First-principles data

DFT (PBE) gives monoclinic Sc3AlO6 [Cm, no. 8] a density of 3.439 g/cm³, a mean distance to the nearest neighbour of 1.922 Å, a lattice constant a of 13.04 Å, a lattice constant b of 3.216 Å, a lattice constant c of 6.089 Å and a β of the conventional cell of 102.8 °.
DFT (r2SCAN) predicts that orthorhombic Cs2MnS2 [Ibam, no. 72] (remark: not the ground state) has a density of 3.826 g/cm³, a mean distance to the nearest neighbour of 2.896 Å, a lattice constant a of 7.364 Å, a lattice constant b of 13.94 Å, a lattice constant c of 6.511 Å and a mean distance from the Cs site to its 10 nearest neighbours of 3.715 Å. Experimentally, Cs2MnS2 (Ibam) has a = 7.589, b = 13.781, c = 6.414 Å (diffraction, on the paper's own axes).
DFT (PBEsol) predicts that tetragonal TeMoO6 [P4/mmm, no. 123] has a density of 4.884 g/cm³, a mean distance to the nearest neighbour of 1.890 Å, a lattice constant a of 3.788 Å, a lattice constant c of 7.570 Å and a mean distance from the Te site to its 6 nearest neighbours of 1.897 Å.
DFT (PBEsol) gives trigonal ordered Cd0.5Zn0.5S [P3m1, no. 156] a density of 4.580 g/cm³, a mean distance to the nearest neighbour of 2.373 Å, a lattice constant a of 3.938 Å, a lattice constant c of 6.532 Å and a mean distance from the S site to its 4 nearest neighbours of 2.427 Å.
PBE+D3(BJ) gives trigonal NbSnS4 [P3m1, no. 156] a density of 4.556 g/cm³, a mean distance to the nearest neighbour of 2.520 Å, a lattice constant a of 3.502 Å, a lattice constant c of 11.66 Å and a mean distance from the Nb site to its 6 nearest neighbours of 2.501 Å.
DFT (PBEsol) gives monoclinic Zr3Si3N8 [Pm, no. 6] a density of 4.125 g/cm³, a mean distance to the nearest neighbour of 1.824 Å, a lattice constant a of 8.122 Å, a lattice constant b of 3.152 Å, a lattice constant c of 8.254 Å and a β of the conventional cell of 116.4 °.
DFT (PBEsol) predicts that hexagonal V9Zr [P-6m2, no. 187] has a density of 6.460 g/cm³, a mean distance to the nearest neighbour of 2.633 Å, a lattice constant a of 2.633 Å, a lattice constant c of 23.53 Å and a mean distance from the V site to its 12 nearest neighbours of 2.704 Å.
DFT (PBEsol) gives CoTi [Pm-3m] a density of 6.975 g/cm³, a mean distance to the nearest neighbour of 2.547 Å, a lattice constant a of 2.941 Å and a mean distance from the Ti site to its 8 nearest neighbours of 2.547 Å. When it is measured, a = 2.986 Å (CsCl type).
DFT (PBE) gives Pb2CdSe3 [P-3m1] a density of 7.606 g/cm³, a mean distance to the nearest neighbour of 2.996 Å, a lattice constant a of 4.289 Å, a lattice constant c of 10.47 Å and a mean distance from the Se site to its 6 nearest neighbours of 3.032 Å.
DFT (r2SCAN) predicts that Mg4GeSiO8 [P3m1] has a density of 3.630 g/cm³, a mean distance to the nearest neighbour of 1.802 Å, a lattice constant a of 5.955 Å, a lattice constant c of 4.856 Å and a mean distance from the Ge site to its 4 nearest neighbours of 1.769 Å.
DFT (LDA) gives Zn4SSe3 [Cm] a density of 5.317 g/cm³, a mean distance to the nearest neighbour of 2.350 Å, a lattice constant a of 14.40 Å, a lattice constant b of 3.876 Å, a lattice constant c of 6.708 Å and a β of the conventional cell of 117.8 °.
DFT (PBE) predicts that rhombohedral LiFeC2O6 [R32, no. 155] has a density of 3.017 g/cm³, a mean distance to the nearest neighbour of 1.469 Å, a lattice constant a of 4.633 Å, a lattice constant c of 16.24 Å and a mean distance from the Fe site to its 6 nearest neighbours of 2.070 Å.
DFT (PBEsol) predicts that BaMgF4 [R-3m] has a density of 4.461 g/cm³, a mean distance to the nearest neighbour of 2.221 Å, a lattice constant a of 4.081 Å, a lattice constant c of 18.40 Å and a mean distance from the Mg site to its 8 nearest neighbours of 2.297 Å. In experiments on BaMgF4 (Cmc21), the density is 4.5 g/cm³.
DFT (PBEsol) predicts that rock-salt tin telluride (-1.5% (001) biaxial strain) has a density of 6.787 g/cm³, a mean distance to the nearest neighbour of 3.096 Å, a shortest distance from Te to its first shell of neighbours of 3.096 Å, a longest distance from Te to its first shell of neighbours of 3.143 Å and a strain normal to the (001) plane of 0.010 %. Experimentally, unstrained SnTe (Fm-3m) has a density of 6.48 g/cm³.
DFT (LDA) predicts that monoclinic palladium diarsenide [C2/c, no. 15] has a density of 7.504 g/cm³, a mean distance to the nearest neighbour of 2.410 Å, a lattice constant a of 6.936 Å, a lattice constant b of 6.170 Å, a lattice constant c of 6.167 Å and a β of the conventional cell of 120.7 °. In experiments on PdAs2 (pyrite, Pa-3), the density is 7.935 g/cm³ (298 K).
DFT (PBEsol) gives cubic Cu2NiAl [Fm-3m, no. 225] a density of 7.548 g/cm³, a mean distance to the nearest neighbour of 2.477 Å, a lattice constant a of 5.721 Å and a mean distance from the Al site to its 8 nearest neighbours of 2.477 Å.